We ran HSE06 on Sr4SbSe2 (space group Cmcm, orthorhombic) and found that its calculated direct band gap is 0.67 eV and its calculated E_g^SOC is 0.63 eV.

We ran GW (G0W0 from HSE06) on Cu2CdGeTe4 (space group I-42m) and found that its calculated direct band gap is 0.92 eV.

We ran GW (G0W0 from HSE06) on stannite Ag2CdGeSe4 (space group I-42m) and found that its calculated direct band gap is 1.31 eV, its calculated E_g^SOC is 1.24 eV and its calculated SOC-corrected minimum direct gap is 1.24 eV.

We ran G0W0 from r2SCAN on DyNiSb (space group F-43m) (on the r2SCAN structure) (remark: 4f levels left out) and found that its calculated direct band gap is 1.46 eV.

When La2Si3O9 (space group P63/m) is calculated with GW (G0W0 from r2SCAN), the calculated direct band gap is 7.41 eV, the calculated E_g^SOC is 7.15 eV and the calculated SOC-corrected minimum direct gap is 7.40 eV.

When HfLa2O5 (space group C2/c, monoclinic) is calculated with GW (G0W0 from r2SCAN), the calculated direct band gap is 5.29 eV, the calculated E_g^SOC is 5.25 eV and the calculated SOC-corrected minimum direct gap is 5.28 eV.

When Cu2ZnSnS4 (space group Pmn21) is calculated with GW (G0W0 from r2SCAN), the calculated direct band gap is 1.12 eV, the calculated E_g^SOC is 1.12 eV and the calculated SOC-corrected minimum direct gap is 1.12 eV.

We ran HSE06 on Sr3Fe(CN)3 (space group P-3) and found that its calculated direct band gap is 1.34 eV.

When VNa3B6O13 (space group P2_12_12_1, orthorhombic) (r²SCAN-relaxed geometry) is calculated with G0W0 from PBE, the calculated direct band gap is 6.43 eV.

When chalcopyrite InAgS2 (space group I-42d, tetragonal) (r²SCAN-relaxed geometry) is calculated with G0W0 from PBE, the calculated direct band gap is 1.44 eV. When it is measured, the band gap is 1.9 eV (chalcopyrite).

We ran G0W0 from r2SCAN, plus r2SCAN's shift by spin-orbit coupling on BiAgCs2Cl6 double perovskite (geometry: r2SCAN-rVV10) and found that its calculated direct band gap is 3.74 eV.

When Ag2HgSnSe2S2 (space group C2) is calculated with GW (G0W0 from HSE06), the calculated direct band gap is 1.10 eV, the calculated E_g^SOC is 1.09 eV and the calculated SOC-corrected minimum direct gap is 1.09 eV.

When InMgCuTe3 (space group Cm, monoclinic) is calculated with GW (G0W0 from r2SCAN), the calculated direct band gap is 1.54 eV, the calculated E_g^SOC is 1.42 eV and the calculated SOC-corrected minimum direct gap is 1.42 eV.

We ran GW (G0W0 from HSE06) on stannite SnCdCu2S4 and found that its calculated direct band gap is 1.33 eV, its calculated E_g^SOC is 1.31 eV and its calculated SOC-corrected minimum direct gap is 1.31 eV. When it is measured, the band gap is 1.38 eV and the band gap is 1.4 eV (tetragonal).

We ran HSE06 on Cr2CeTlO8 (space group C2/m, monoclinic) and found that its calculated direct band gap is 1.96 eV.

We ran G0W0 from r2SCAN on InAgCs2Cl6 double perovskite (geometry: r2SCAN-rVV10) and found that its calculated direct band gap is 3.36 eV.